First-principles data

- hexagonal-diamond Ge in P6₃/mmc, no. 194: GFN1-xTB (tight binding) atomic volume 24.3 Å3/atom [observed: Ge (Fd-3m): volume = 22.64 Å³/atom (298 K, diffraction)]
- NbTaCSi in P4/mmm, no. 123: MACE-MPA-0 (machine-learned potential) atomic volume 13.9 Å3/atom
- Pd in Fm3̄m, no. 225, under 1.5 GPa: r2SCAN atomic volume 14.8 Å3/atom [observed: Pd (Fm-3m) at ambient pressure: volume = 14.71 Å³/atom (diffraction)]
- ordered In₀.₅Ga₀.₅P₀.₂₅Sb₀.₂₅As₀.₅ in C2, no. 5, under 2 GPa: PBEsol atomic volume 25.3 Å3/atom
- SnTi₃Se₈ in P4̄, no. 81: BLYP (remark: doubtful: it relaxed to a cell whose proportions differ from the given one's by over 8%) atomic volume 36.5 Å3/atom
- Ga₂PN in P4̄m2, no. 115: PBE+D3(BJ) atomic volume 15.6 Å3/atom
- alpha-quartz-type CO₂: r2SCAN atomic volume 7.1 Å3/atom [observed: CO2 (Pa-3): volume = 14.82 Å³/atom (150 K, diffraction)]
- LiNbO3-type MgSnO₃: rigid-ion Morse (force field) atomic volume 11.2 Å3/atom
- Fe₂CoNi in P4/mmm, no. 123: PET-OMat-S (machine-learned potential) (remark: doubtful: it relaxed to a cell whose proportions differ from the given one's by over 8%) atomic volume 11.4 Å3/atom
- 15R-ZnS in R3m, no. 160: PET-OMat-S+D3(BJ) (machine-learned potential) atomic volume 19.5 Å3/atom [observed: volume = 19.85 Å³/atom (15-layer polytype, diffraction)]
- RbAgO in I4/mmm, no. 139: PBEsol atomic volume 23.8 Å3/atom [observed: volume = 23.74 Å³/atom (diffraction)]
- ordered AlP₀.₅As₀.₂₅Sb₀.₂₅ in Pmm2, no. 25: PBE atomic volume 23.7 Å3/atom
- VTaO₄ in Cmc2₁, no. 36, under 5 GPa: MACE-MPA-0 (machine-learned potential) atomic volume 11.6 Å3/atom
- GaInO₃ in R3̄, no. 148: MACE-MPA-0+D3(BJ) (machine-learned potential) atomic volume 11.3 Å3/atom [observed: GaInO3 (P63/mmc): volume = 11.42 Å³/atom (diffraction)]
- TaMoC2 in R-3m: PET-OMAD-S (machine-learned potential) atomic volume 10.6 Å3/atom
- Zr2Ta3N5 in R-3m, at 20 GPa: r2SCAN atomic volume 10.5 Å3/atom
- PdAuAgBi in R3̄m, no. 166: PBEsol atomic volume 18.7 Å3/atom
- Hf₄CN₃ in R3̄m, no. 166: r2SCAN atomic volume 11.7 Å3/atom
- AuAsTe₂ in P3m1, no. 156: PBE atomic volume 32.9 Å3/atom
- spinel Co₃S₄, under biaxial strain of -2% in the (001) plane: PBE atomic volume 14.0 Å3/atom [observed: unstrained Co3S4 (Fd-3m): volume = 14.84 Å³/atom (diffraction)]
- InGeSbTe₄ in I4̄m2, no. 119, under 6 GPa: MACE-MPA-0 (machine-learned potential) atomic volume 28.1 Å3/atom
- ThCrSe₃ in Cmcm, no. 63: PBEsol atomic volume 21.6 Å3/atom
- Pd₆Si₂Ge in P6̄, no. 174: PET-OMat-S (machine-learned potential) atomic volume 14.7 Å3/atom
- As₂SeTe₂ in R3m, no. 160: PET-OMat-S+D3(BJ) (machine-learned potential) atomic volume 25.5 Å3/atom
- ordered Mg₀.₂₅Cd₀.₂₅Zn₀.₅O in P1, no. 1, P1 ordered phase, 60% dissimilar pairs: PBE atomic volume 13.4 Å3/atom
- Ta₂O₅ in Pmm2, no. 25: PET-MAD-S 1.6 (machine-learned potential) atomic volume 12.4 Å3/atom [observed: Ta2O5 (Pmmm): volume = 12.73 Å³/atom (diffraction)]
- Ta3VO10 in Pm, at 10 GPa: PBEsol atomic volume 12.7 Å3/atom
- ZnGeN2 in R3m, +0.8% biaxial strain in the (0001) plane: PET-OMAD-S (machine-learned potential) atomic volume 11.6 Å3/atom [observed: unstrained ZnGeN2 (Pna21): volume = 11.40 Å³/atom (diffraction)]
- TbY₂O₄Cl in P4/mmm, no. 123, under 3 GPa: SevenNet-l3i5 (machine-learned potential) atomic volume 16.7 Å3/atom
- orthorhombic ZnSiN2 in Pna21, -3% uniaxial strain along [001]: PET-MAD-S 1.6 (machine-learned potential) atomic volume 10.1 Å3/atom
- ordered Mg₀.₅Zn₀.₅Te in P3m1, no. 156, under biaxial strain of +4.5% in the (112̄0) plane: revPBE atomic volume 34.7 Å3/atom
- ordered CsCuCl₁.₅Br₁.₅ in Cm, no. 8, -0.8% [010] uniaxial strain: PBEsol atomic volume 27.9 Å3/atom